DFT results

PET-OMat-S (machine-learned potential) predicts that Sn₂CuNiCo (P3m1) (using the CoNiCuAl₂ cell parameters) (remark: without LO-TO splitting) has a highest optical phonon frequency at Γ of 363 cm⁻¹.
r2SCAN predicts that fluorite-type nickel disilicide (+2.25% (110) biaxial strain, out-of-plane dimension fixed) (remark: without LO-TO splitting) has a highest optical phonon frequency at Γ of 318 cm⁻¹.
rVV10 predicts that ruthenium tetraoxide (RuO₄) (C2/c) (P = 3 GPa) (remark: without LO-TO splitting) has a highest optical phonon frequency at Γ of 939 cm⁻¹.
PET-OMat-S (machine-learned potential) gives LaLiBi2 (P4/nmm) (on the lattice of LaPdBi2) (remark: without LO-TO splitting) a highest optical phonon frequency at Γ of 361 cm⁻¹.
SevenNet-l3i5 (machine-learned potential) gives Sr5CaMg2Ag4 (I4/mmm) (on the lattice of BaSr5Mg2Ag4) (remark: without LO-TO splitting) a highest optical phonon frequency at Γ of 140 cm⁻¹.
PBEsol predicts that CaBaSe₂O₆ (R3̄) (remark: without LO-TO splitting) has a highest optical phonon frequency at Γ of 769 cm⁻¹.
PBEsol predicts that PNO (Cc) (remark: without LO-TO splitting) has a highest optical phonon frequency at Γ of 1280 cm⁻¹.
rev-vdW-DF2 gives Sn₃Ge₂Si (I4̄m2) (remark: without LO-TO splitting) a highest optical phonon frequency at Γ of 317 cm⁻¹.
PBEsol gives Sc₄S (R3̄m) (P = 2 GPa) (remark: without LO-TO splitting) a highest optical phonon frequency at Γ of 373 cm⁻¹.
PBEsol gives Ti2NbV3N6 (R3) (remark: without LO-TO splitting) a highest optical phonon frequency at Γ of 639 cm⁻¹.
MACE-MPA-0 (machine-learned potential) predicts that WZnF₆ (R3̄) (remark: without LO-TO splitting) has a highest optical phonon frequency at Γ of 618 cm⁻¹.
PET-OMat-S (machine-learned potential) predicts that MnCo2Ga3 (P4/mmm) (-1.2% biaxial strain in the (110) plane) (remark: without LO-TO splitting) has a highest optical phonon frequency at Γ of 255 cm⁻¹.
MACE-MPA-0+D3(BJ) (machine-learned potential) gives AgCu₃Cl₄ (I4̄2m) (+0.8% biaxial strain parallel to (001)) (remark: without LO-TO splitting) a highest optical phonon frequency at Γ of 236 cm⁻¹.
SevenNet-0 (machine-learned potential) gives Ga₂Li₂S₃Se (C2) (remark: without LO-TO splitting) a highest optical phonon frequency at Γ of 319 cm⁻¹.
In the lab, unstrained AgInO2 (3-layer polytype, R-3m) shows a highest zone-centre phonon of 614 cm⁻¹ (powder, Raman). PET-OMat-S (machine-learned potential) gives delafossite silver indium oxide (R3̄m) (uniaxially strained by +2.4% along [11̄00], zero transverse strain) (remark: without LO-TO splitting) a highest optical phonon frequency at Γ of 547 cm⁻¹.
r2SCAN gives In5Al3P8 (Cm) (on the lattice of In5Al3As8) (remark: without LO-TO splitting) a highest optical phonon frequency at Γ of 379 cm⁻¹.